trigonal ordered Na0.5Li0.5F (space group P-3m1) by DFT-HSE06 -> computed band gap 9.47 eV
cubic Rh6Gd2B (space group Fm-3m) by DFT-r2SCAN -> formation energy -0.71 eV/atom
Tm2PtZn3 (space group R-3m) by DFT-r2SCAN (remark: 4f levels left out) -> computed band gap 0.00 eV
cubic Os2ReLi (space group Fm-3m) by DFT-r2SCAN -> volume 13.4 Å³/atom
orthorhombic Mn4P2Se (space group Pmmn) by DFT-r2SCAN -> density 4.25 g/cm³, energy above competing phases 42 meV/atom, cohesive energy 3.80 eV/atom
orthorhombic RhMnKS3 (space group Cmcm) by DFT-r2SCAN -> largest atomic moment 3.70 μB, magnetisation 0.00 T, lead of parallel spins over the best other order -144 meV per magnetic atom
tetragonal Al2HgTe4 (space group I-42m) by HSEsol -> computed least direct gap 2.05 eV, computed band gap with spin-orbit coupling 1.60 eV, density 5.81 g/cm³, energy above competing phases 12 meV/atom [measured: Al2HgTe4 (defect chalcopyrite, I-4): density 5.81 g/cm³ (structure assignment marked uncertain)]
spinel V2LiO4 by r2SCAN+U -> density 4.11 g/cm³, energy above competing phases 23 meV/atom, states at Fermi level 0.07 per eV per atom
tetragonal AlNi2Mn2 (space group I4/mmm) by DFT-r2SCAN -> formation energy -0.39 eV/atom
rhombohedral Ho5O5Br3Cl2 (space group R-3m) by DFT-HSE06 (remark: 4f levels left out) -> computed least direct gap 5.30 eV
monoclinic Cr2Ag3P2S10 (space group Cm) by r2SCAN+rVV10 (remark: the magnetic order is undecided) -> magnetic moment 0.00 μB/atom
monoclinic MnO2H (space group Cm) by r2SCAN+U+rVV10 -> volume 9.2 Å³/atom [measured: MnO2H (Pnma): volume 8.72 Å³/atom (diffraction)]
tetragonal NiCuK2F6 (space group I4/mmm) by DFT-r2SCAN -> largest atomic moment 1.65 μB, magnetisation 0.09 T
Li3BN2 (space group C2/m) by r2SCANh -> volume 9.2 Å³/atom [measured: Li3BN2 (P42/mnm): volume 9.45 Å³/atom (diffraction)]
monoclinic Mn4La3CaO12 (space group Pm) by DFT-r2SCAN -> volume 11.6 Å³/atom
orthorhombic VBr2 (space group Pnn2) by r2SCAN+rVV10 -> formation energy -1.23 eV/atom [measured: VBr2 (P-3m1): formation enthalpy -87.3 kcal/mol, or -1.26 eV/atom (298 K)]
trigonal Bi2CsF7 (space group P-3m1) by G0W0 with spin-orbit coupling -> computed band gap 6.58 eV
tetragonal Au2K4O (space group I4/mmm) by DFT-r2SCAN -> computed band gap 0.86 eV
rhombohedral CrPbO3 (space group R-3) by r2SCAN+rVV10 -> largest atomic moment 1.81 μB, magnetisation 0.33 T, size of the spin polarisation at Fermi level 100 %, lead of parallel spins over the best other order 15 meV per magnetic atom [measured: CrPbO3 (Pm-3m): ordered moment 1.9 μB (for Cr, 4.2 K)]
monoclinic TiFeSiO5 (space group C2/c) by DFT-r2SCAN -> magnetic moment 0.00 μB/atom
cubic PtYNa (space group F-43m) by DFT-PBE -> density 6.66 g/cm³, energy above competing phases 309 meV/atom, cohesive energy 4.13 eV/atom, states at Fermi level 0.30 per eV per atom
tetragonal CoBaS2 (space group I-42d) by DFT-r2SCAN -> computed least direct gap 1.18 eV
rhombohedral Ga8Cu9Sr2 (space group R-3m) by DFT-r2SCAN -> volume 15.4 Å³/atom
hexagonal NbLi4S2Cl3 (space group P-6m2) by HSE06+D3 -> volume 14.9 Å³/atom